DFT results

p-chloranil (C6Cl4O2), +4.5% biaxial strain parallel to (001), zero out-of-plane strain by HSE06+D3 => calculated VBM–CBM gap 2.68 eV
Sr3SiO (Imma), -0.5% biaxial strain in the (100) plane by GGA-PBEsol => energy relative to the unstrained structure 0.493 meV atom⁻¹, half-trace of the in-plane stress tensor (compression negative) -0.602 GPa
AlTaGe (No. 107), same cell size and shape as WAlGe by GGA-PBEsol => calculated VBM–CBM gap 0.00 eV
Mo3CrV8 (No. 12), +0.5% equibiaxial strain in (100) by r2SCAN meta-GGA => distance from V to its farthest first-shell neighbor 3.081 Å, lattice strain perpendicular to the (100) planes -0.508 %
Ga5BP4Sb2 (No. 25) by r2SCAN meta-GGA => ΔHf -0.20 eV atom⁻¹
Ti4GeN2 (Cmcm) by GGA-PBEsol => atomic volume 12.1 A^3/atom
RhLiCs2F6 (No. 164) by EV93 (remark: doubtful) => electron effective mass 7.43 m_e
ZnMnSc6N2 (No. 155) by MS-PBEl => magnetization M 0.43 Bohr magnetons per atom
A15 W, uniaxially strained by -1% along [110] by spline MEAM (force field) => energy relative to the unstrained structure 1.086 meV atom⁻¹, stress along the uniaxial loading direction (positive for tension) -2.211 GPa
PbGe11Si2 (No. 160) by PET-OMat-S (machine-learned potential) (remark: without LO-TO splitting) => top zone-centre optical mode 378 cm⁻¹
ordered Cs2SeTe0.5S1.5 (No. 9), P1 atomic arrangement with 62% mixed pairs by PET-MAD-S 1.6 (machine-learned potential) (remark: doubtful: a label or description may not fit the structure that was computed) => energy relative to the P1 ordering with 75% unlike pairs -4.197 meV atom⁻¹
Ga6NP5 (No. 156), -1% equibiaxial strain in (0001) by r2SCAN meta-GGA => lattice strain perpendicular to the (0001) planes 0.456 %
BaSrFeSbO6 (F-43m) by DFT-LDA (remark: doubtful: it includes the strain energy of another functional's geometry) => ΔHf -2.41 eV atom⁻¹
CoIr9Ru2 (No. 123) by GGA-PBEsol (remark: doubtful) => magnetization M 0.05 Bohr magnetons per atom
Li3NbSeTe3 (R3m) by GGA-PBEsol => atomic volume 33.0 A^3/atom
Cu4MgCaSr2Sb4 (No. 12), +0.5% equibiaxial strain in (001) by r2SCAN meta-GGA => mean density of states in a window of roughly ±0.4 eV centred on EF 0.090 states/eV per atom, energy relative to the unstrained structure 0.398 meV atom⁻¹, half-trace of the in-plane stress tensor (compression negative) 0.538 GPa
CdSe (R3m) by PET-MAD-S 1.6 (machine-learned potential) => bulk modulus 48 GPa [observed: CdSe (P63mc): bulk modulus = 55 GPa]
δ′-Ti2N (I41/amd), -1.2% uniaxial strain along [001] by PET-MAD-S 1.6 (machine-learned potential) => energy relative to the unstrained structure 1.584 meV atom⁻¹, stress along the uniaxial loading direction (positive for tension) -3.241 GPa
PdPt5 (C2/m) by GGA-PBEsol => mean density of states in a window of roughly ±0.2 eV centred on EF 1.788 states/eV per atom
Cd2MgSSe2 (No. 156) by BEEF-vdW (remark: doubtful: the gap is so narrow that the bands may be inverted) => hole eff. mass (directional harmonic avg.) 0.593 m_e
C2H3P (Cmc21), at 4.5 GPa by vdW-DF3-opt2 => atomic volume 9.8 A^3/atom
NbLu2NaO6 (No. 146), R3 atomic arrangement with 75% mixed pairs by MS-B86bl (remark: doubtful: it includes the strain energy of another functional's geometry) => energy relative to the R3 ordering with 100% unlike pairs -11.62 meV atom⁻¹
alpha-Cr, +1% equibiaxial strain in (001) by MEAM (force field) => atomic volume 12.1 A^3/atom [observed: unstrained Cr (Im-3m): volume = 11.99 Å³/atom (diffraction)]
NbO (No. 221), uniaxially strained by +1.5% along [111] by LDA (VWN) => calculated VBM–CBM gap 0.00 eV [observed: unstrained NbO (NaCl type, Pm-3m): band gap = 0 eV (a metal, no gap)]
1T-PtSe2 (P-3m1), +1.5% biaxial strain in the (0001) plane by rev-vdW-DF2 => mean density of states in a window of roughly ±0.2 eV centred on EF 0.286 states/eV per atom, avg. Fermi velocity vF 4.537 10⁵ m/s, energy relative to the unstrained structure 5.003 meV atom⁻¹, half-trace of the in-plane stress tensor (compression negative) 2.587 GPa
SnIn2MgN4 (No. 25) by GGA-PBEsol => atomic volume 14.1 A^3/atom
ordered Sr0.5Ba0.5HfO3 (No. 123) by r2SCAN meta-GGA => calculated VBM–CBM gap 4.25 eV
Al2TiSc3O9 (No. 164) by MACE-MPA-0 (machine-learned potential) => minimum optical phonon frequency ω_min at the Γ point (imaginary modes negative) -317.9 cm⁻¹
In3Ra2BaSi3H3 (No. 146) by r2SCAN meta-GGA => elastic stiffness constant C13 21.41 GPa, elastic stiffness constant C33 57.72 GPa, elastic stiffness constant C44 34.40 GPa, ν (Hill average) 0.201, longitudinal wave velocity of the polycrystalline aggregate 3.906 km s⁻¹, isotropic aggregate VS 2.388 km s⁻¹
NiZn7Pt (No. 42) by HSE06 hybrid DFT => mean density of states in a window of roughly ±0.2 eV centred on EF 0.250 states/eV per atom
Ge2Bi2Se5, 2D sheet by r2SCAN meta-GGA (remark: doubtful) => hole eff. mass (directional harmonic avg.) 1.026 m_e
ordered Ge0.875Si0.125 (No. 115), uniaxially strained by +1% along [100] by PET-OMAD-S (machine-learned potential) => atomic volume 22.5 A^3/atom